Simulation summary

When Sn (I41/amd) is measured, the volume is 27.05 Å³/atom (diffraction). Calculations on Sn [Pm-3m] with GGA-PBEsol (remark: doubtful) yield a volume of 27.9 Å³ per atom.
With MACE-MPA-0 (machine-learned potential), we obtain for La2NiSnO6 [P21/c] (+1.5% biaxial strain in the (001) plane) a volume of 13.5 Å³ per atom.
With GGA-PBE, we obtain for HgMgSeTe [R3m] a volume of 32.4 Å³ per atom.
Calculations on GaInSc₄Al₂N₈ [Cmmm] with SevenNet-0 (machine-learned potential) yield a volume of 10.9 Å³ per atom.
With r2SCAN meta-GGA, we obtain for Mn3Ni [Pm-3m] (remark: doubtful) a volume of 10.3 Å³ per atom.
With MACE-MPA-0 (machine-learned potential), we obtain for Ti₃NbO₈ [Pmm2] (biaxial ε∥ = -1.2%, (010) plane) a volume of 17.9 Å³ per atom.
With SevenNet-l3i5 (machine-learned potential), we obtain for AgLaO₃ [Pm3̄m] (under 15 GPa) a volume of 12.8 Å³ per atom.
Calculations on GaBNP [Pmn2₁] with GGA-PBEsol yield a volume of 11.6 Å³ per atom.